[r2SCAN+rVV10] tetragonal Ba4As2S (I-42d): phonon cut-off frequency ν_max = 207 cm⁻¹, highest LO phonon frequency at Γ = 207 cm⁻¹, arithmetic mean of the phonon frequencies = 102 cm⁻¹, Debye temperature θD from the average phonon frequency = 195 K, largest frequency gap in the phonon band structure = 0 cm⁻¹, vibrational zero-point energy = 18.9 meV per atom
[r2SCAN] tetragonal Ba5Y8Zn4O21 (I4/m): phonon cut-off frequency ν_max = 607 cm⁻¹, highest LO phonon frequency at Γ = 599 cm⁻¹, arithmetic mean of the phonon frequencies = 277 cm⁻¹, Debye temperature θD from the average phonon frequency = 532 K, largest frequency gap in the phonon band structure = 0 cm⁻¹, vibrational zero-point energy = 51.6 meV per atom
[r2SCAN+rVV10] monoclinic SnI2 (C2/m): phonon cut-off frequency ν_max = 145 cm⁻¹, highest LO phonon frequency at Γ = 142 cm⁻¹, arithmetic mean of the phonon frequencies = 70 cm⁻¹, Debye temperature θD from the average phonon frequency = 135 K, largest frequency gap in the phonon band structure = 0 cm⁻¹, vibrational zero-point energy = 13.1 meV per atom
[r2SCAN] cubic PdAl (P2_13): phonon cut-off frequency ν_max = 361 cm⁻¹, arithmetic mean of the phonon frequencies = 206 cm⁻¹, Debye temperature θD from the average phonon frequency = 396 K, largest frequency gap in the phonon band structure = 51 cm⁻¹, vibrational zero-point energy = 38.4 meV per atom, cV(298 K) = 0.341 J/(g K)
[r2SCAN] orthorhombic AlNbO4 (Pbcn): phonon cut-off frequency ν_max = 867 cm⁻¹, highest LO phonon frequency at Γ = 860 cm⁻¹, arithmetic mean of the phonon frequencies = 429 cm⁻¹, Debye temperature θD from the average phonon frequency = 824 K, largest frequency gap in the phonon band structure = 0 cm⁻¹, vibrational zero-point energy = 79.9 meV per atom
[r2SCAN] monoclinic Ca2LaRuO6 (Pc): phonon cut-off frequency ν_max = 702 cm⁻¹, arithmetic mean of the phonon frequencies = 319 cm⁻¹, Debye temperature θD from the average phonon frequency = 613 K, largest frequency gap in the phonon band structure = 28 cm⁻¹, vibrational zero-point energy = 59.4 meV per atom, cV(298 K) = 0.481 J/(g K)
[r2SCAN+rVV10] monoclinic As2O2Cl6 (P2_1/c): phonon cut-off frequency ν_max = 784 cm⁻¹, arithmetic mean of the phonon frequencies = 258 cm⁻¹, Debye temperature θD from the average phonon frequency = 495 K, largest frequency gap in the phonon band structure = 170 cm⁻¹, vibrational zero-point energy = 48.0 meV per atom, cV(298 K) = 0.534 J/(g K)
[r2SCAN] β-MoSi2 (remark: may be too low, without LO-TO splitting): phonon cut-off frequency ν_max = 459 cm⁻¹
[r2SCAN] gamma-Er2Si2O7: phonon cut-off frequency ν_max = 1163 cm⁻¹, highest LO phonon frequency at Γ = 1163 cm⁻¹, arithmetic mean of the phonon frequencies = 448 cm⁻¹, Debye temperature θD from the average phonon frequency = 860 K, largest frequency gap in the phonon band structure = 159 cm⁻¹, vibrational zero-point energy = 83.4 meV per atom
[r2SCAN] orthorhombic YMoN3 (Pmc2_1): phonon cut-off frequency ν_max = 974 cm⁻¹, highest LO phonon frequency at Γ = 974 cm⁻¹, arithmetic mean of the phonon frequencies = 387 cm⁻¹, Debye temperature θD from the average phonon frequency = 742 K, largest frequency gap in the phonon band structure = 58 cm⁻¹, vibrational zero-point energy = 71.9 meV per atom
[r2SCAN] YScSi2O7 (C2): phonon cut-off frequency ν_max = 1128 cm⁻¹, highest LO phonon frequency at Γ = 1128 cm⁻¹, arithmetic mean of the phonon frequencies = 465 cm⁻¹, Debye temperature θD from the average phonon frequency = 892 K, largest frequency gap in the phonon band structure = 148 cm⁻¹, vibrational zero-point energy = 86.5 meV per atom
[r2SCAN] rhombohedral ZnGaAsS (R3m): phonon cut-off frequency ν_max = 350 cm⁻¹, highest LO phonon frequency at Γ = 350 cm⁻¹, arithmetic mean of the phonon frequencies = 194 cm⁻¹, Debye temperature θD from the average phonon frequency = 373 K, largest frequency gap in the phonon band structure = 7 cm⁻¹, vibrational zero-point energy = 36.1 meV per atom
[r2SCAN] monoclinic BaAl4O7 (C2/c): phonon cut-off frequency ν_max = 1019 cm⁻¹, highest LO phonon frequency at Γ = 1019 cm⁻¹, arithmetic mean of the phonon frequencies = 451 cm⁻¹, Debye temperature θD from the average phonon frequency = 866 K, largest frequency gap in the phonon band structure = 0 cm⁻¹, vibrational zero-point energy = 83.9 meV per atom
[r2SCAN] LiPdAl2 (Fm-3m): phonon cut-off frequency ν_max = 467 cm⁻¹, arithmetic mean of the phonon frequencies = 260 cm⁻¹, Debye temperature θD from the average phonon frequency = 499 K, largest frequency gap in the phonon band structure = 130 cm⁻¹, vibrational zero-point energy = 48.3 meV per atom, cV(298 K) = 0.514 J/(g K)
[r2SCAN] orthorhombic CsNaHfO3 (Cmcm): phonon cut-off frequency ν_max = 744 cm⁻¹, highest LO phonon frequency at Γ = 744 cm⁻¹, arithmetic mean of the phonon frequencies = 270 cm⁻¹, Debye temperature θD from the average phonon frequency = 517 K, largest frequency gap in the phonon band structure = 52 cm⁻¹, vibrational zero-point energy = 50.1 meV per atom
[r2SCAN+rVV10] monoclinic Sb2F7 (P2_1/m): phonon cut-off frequency ν_max = 686 cm⁻¹, highest LO phonon frequency at Γ = 686 cm⁻¹, arithmetic mean of the phonon frequencies = 264 cm⁻¹, Debye temperature θD from the average phonon frequency = 507 K, largest frequency gap in the phonon band structure = 15 cm⁻¹, vibrational zero-point energy = 49.1 meV per atom
[r2SCAN] cubic Y2O3 (Ia-3): phonon cut-off frequency ν_max = 620 cm⁻¹, highest LO phonon frequency at Γ = 620 cm⁻¹, arithmetic mean of the phonon frequencies = 321 cm⁻¹, Debye temperature θD from the average phonon frequency = 615 K, largest frequency gap in the phonon band structure = 33 cm⁻¹, vibrational zero-point energy = 59.6 meV per atom; vs experiment: Debye temperature 465 K (cubic, single crystal)
[r2SCAN] orthorhombic Nb2BN (Cmcm): phonon cut-off frequency ν_max = 740 cm⁻¹, arithmetic mean of the phonon frequencies = 380 cm⁻¹, Debye temperature θD from the average phonon frequency = 728 K, largest frequency gap in the phonon band structure = 82 cm⁻¹, vibrational zero-point energy = 70.6 meV per atom, cV(298 K) = 0.353 J/(g K)
[r2SCAN+rVV10] monoclinic C12H8FeMoN2O4 (P2_1/m): phonon cut-off frequency ν_max = 3188 cm⁻¹, arithmetic mean of the phonon frequencies = 975 cm⁻¹, Debye temperature θD from the average phonon frequency = 1870 K, largest frequency gap in the phonon band structure = 1507 cm⁻¹, vibrational zero-point energy = 181.3 meV per atom, cV(298 K) = 0.753 J/(g K)
[r2SCAN] LaPd (Cmcm): phonon cut-off frequency ν_max = 133 cm⁻¹, arithmetic mean of the phonon frequencies = 83 cm⁻¹, Debye temperature θD from the average phonon frequency = 160 K, largest frequency gap in the phonon band structure = 0 cm⁻¹, vibrational zero-point energy = 15.5 meV per atom, cV(298 K) = 0.200 J/(g K)
[r2SCAN+U] NiMnO2F2 (P2/c): phonon cut-off frequency ν_max = 732 cm⁻¹, highest LO phonon frequency at Γ = 730 cm⁻¹, arithmetic mean of the phonon frequencies = 369 cm⁻¹, Debye temperature θD from the average phonon frequency = 708 K, largest frequency gap in the phonon band structure = 47 cm⁻¹, vibrational zero-point energy = 68.7 meV per atom
[r2SCAN+rVV10] Hf(HPO4)2·H2O (P21/c): phonon cut-off frequency ν_max = 3725 cm⁻¹, arithmetic mean of the phonon frequencies = 783 cm⁻¹, Debye temperature θD from the average phonon frequency = 1502 K, largest frequency gap in the phonon band structure = 1449 cm⁻¹, vibrational zero-point energy = 145.6 meV per atom, cV(298 K) = 0.583 J/(g K)
[r2SCAN] tetragonal Ba2NiN2 (I4/mmm): phonon cut-off frequency ν_max = 803 cm⁻¹, highest LO phonon frequency at Γ = 803 cm⁻¹, arithmetic mean of the phonon frequencies = 225 cm⁻¹, Debye temperature θD from the average phonon frequency = 432 K, largest frequency gap in the phonon band structure = 379 cm⁻¹, vibrational zero-point energy = 41.9 meV per atom
[r2SCAN] rhombohedral YSiO (R-3m): phonon cut-off frequency ν_max = 540 cm⁻¹, highest LO phonon frequency at Γ = 539 cm⁻¹, arithmetic mean of the phonon frequencies = 292 cm⁻¹, Debye temperature θD from the average phonon frequency = 560 K, largest frequency gap in the phonon band structure = 43 cm⁻¹, vibrational zero-point energy = 54.3 meV per atom
[r2SCAN] orthorhombic AlAsTe (Pca2_1): phonon cut-off frequency ν_max = 327 cm⁻¹, highest LO phonon frequency at Γ = 327 cm⁻¹, arithmetic mean of the phonon frequencies = 174 cm⁻¹, Debye temperature θD from the average phonon frequency = 333 K, largest frequency gap in the phonon band structure = 60 cm⁻¹, vibrational zero-point energy = 32.3 meV per atom
[r2SCAN] hexagonal SrGaGe (P6_3/mmc): phonon cut-off frequency ν_max = 239 cm⁻¹, arithmetic mean of the phonon frequencies = 132 cm⁻¹, Debye temperature θD from the average phonon frequency = 252 K, largest frequency gap in the phonon band structure = 0 cm⁻¹, vibrational zero-point energy = 24.5 meV per atom, cV(298 K) = 0.313 J/(g K); vs experiment: SrGaGe (alloy, P6/mmm): Debye temperature 250 K (calorimetric, T^3 term of normal-state low-temperature heat capacity)
[r2SCAN] GeO (P212121): phonon cut-off frequency ν_max = 684 cm⁻¹, highest LO phonon frequency at Γ = 663 cm⁻¹, arithmetic mean of the phonon frequencies = 289 cm⁻¹, Debye temperature θD from the average phonon frequency = 555 K, largest frequency gap in the phonon band structure = 7 cm⁻¹, vibrational zero-point energy = 53.8 meV per atom
[r2SCAN+rVV10] orthorhombic RbAuTe (Pmma): phonon cut-off frequency ν_max = 208 cm⁻¹, highest LO phonon frequency at Γ = 207 cm⁻¹, arithmetic mean of the phonon frequencies = 81 cm⁻¹, Debye temperature θD from the average phonon frequency = 155 K, largest frequency gap in the phonon band structure = 0 cm⁻¹, vibrational zero-point energy = 15.0 meV per atom
[r2SCAN+U] Ba2CoNbO6 (I4/mmm): phonon cut-off frequency ν_max = 769 cm⁻¹, arithmetic mean of the phonon frequencies = 298 cm⁻¹, Debye temperature θD from the average phonon frequency = 571 K, largest frequency gap in the phonon band structure = 104 cm⁻¹, vibrational zero-point energy = 55.3 meV per atom, cV(298 K) = 0.393 J/(g K)
[r2SCAN] wurtz-kesterite Ag2FeSiS4: phonon cut-off frequency ν_max = 523 cm⁻¹, highest LO phonon frequency at Γ = 521 cm⁻¹, arithmetic mean of the phonon frequencies = 216 cm⁻¹, Debye temperature θD from the average phonon frequency = 414 K, largest frequency gap in the phonon band structure = 94 cm⁻¹, vibrational zero-point energy = 40.1 meV per atom
[r2SCAN] MgTiRh4Zn2 (P4/mmm): phonon cut-off frequency ν_max = 329 cm⁻¹, arithmetic mean of the phonon frequencies = 186 cm⁻¹, Debye temperature θD from the average phonon frequency = 356 K, largest frequency gap in the phonon band structure = 42 cm⁻¹, vibrational zero-point energy = 34.5 meV per atom, cV(298 K) = 0.302 J/(g K)
[r2SCAN] monoclinic Bi3InMo2O12 (C2/c): phonon cut-off frequency ν_max = 914 cm⁻¹, highest LO phonon frequency at Γ = 914 cm⁻¹, arithmetic mean of the phonon frequencies = 329 cm⁻¹, Debye temperature θD from the average phonon frequency = 630 K, largest frequency gap in the phonon band structure = 79 cm⁻¹, vibrational zero-point energy = 61.1 meV per atom